DFT results

At the MACE-MPA-0 (machine-learned potential) level, the tantalum carbide Ta₈C₅ (space group R3̄m, No. 166) (ε_[0001] = +3%, uniaxial) shows a volume of 13.2 Å³ per atom.
At the PET-OMat-S+D3(BJ) (machine-learned potential) level, In4Se3S (space group P3m1) shows an energy of formation of -0.51 eV per atom.
At the LDA level, Al₂Ti₅C₃ MAX phase shows a density of states within about 0.2 eV of the Fermi level of 0.332 states/eV per atom.
At the r²SCAN level, the Fe-Co-Ni compound FeCoNi (space group I4mm, No. 107) (pressure: 16 GPa) shows a net moment of 1.74 μB per atom. In experiments on Fe0.333Co0.333Ni0.333 (alloy, Fm-3m) at ambient pressure, the saturation moment per atom is 1.702 μB (5 K, SQUID magnetometry).
At the GW (G0W0 from PBE) level, the strontium magnesium iron hydride SrMgFeH₆ (space group F4̄3m, No. 216) (keeping the CaMgFeH₆ lattice) shows a theoretical smallest direct gap of 2.557 eV.
At the LDA (VWN) level, CdSnSTe (space group R3m, No. 160) (keeping the SnGeSTe lattice) (remark: doubtful) shows a density of states within about 0.2 eV of the Fermi level of 0.126 states/eV per atom.
At the r2SCAN+SOC level, Sn₂GeTe₃ (space group P3̄m1, No. 164) (ε_[11̄00] = +2.4%, uniaxial) shows an energy relative to the unstrained cell of 2.145 meV/atom and a uniaxial stress, positive in tension of 1.088 GPa.
According to LDA, the yttrium gallium aluminum nitride YGa₂AlN₄ (space group Pm, No. 6) has a shortest distance from Y to its first shell of neighbours of 2.119 Å and a longest distance from Y to its first shell of neighbours of 2.273 Å.
At the r²SCAN level, the indium aluminum oxide InAlO₃ (space group R3m, No. 160) (remark: doubtful) shows a density of states within about 0.2 eV of the Fermi level of 0.075 states/eV per atom.
At the r²SCAN level, the rubidium titanium fluoride Rb₂TiF₆ (space group P3̄m1, No. 164) shows a theoretical smallest direct gap of 5.505 eV.
At the PBE level, ordered NbAs₀.₂₅P₀.₇₅ (space group C2, No. 5) (ε_[010] = -1%, uniaxial) shows a volume of 16.3 Å³ per atom.
According to r²SCAN, GaIn₂B₂P₅ (space group R3m, No. 160) has an energy of formation of -0.04 eV per atom.